Crystal, Symmetry, Method, Result, experimental value
tetragonal YSiGeTaO8, I-4m2, DFT (PBEsol), average ε_∞ 4.324; direction-averaged n(0) 2.079; Δn (n_e − n_o) 0.137, -
monoclinic GaAl3N4, P2_1, hybrid DFT (HSE06), computed largest energy gap near the Fermi level 4.989 eV; computed energy gap between occupied and unoccupied states 4.989 eV, "Al0.75Ga0.25N (alloy, wurtzite, P63mc): band gap = 5.25 eV (film, 300 K, deep-UV photoluminescence)"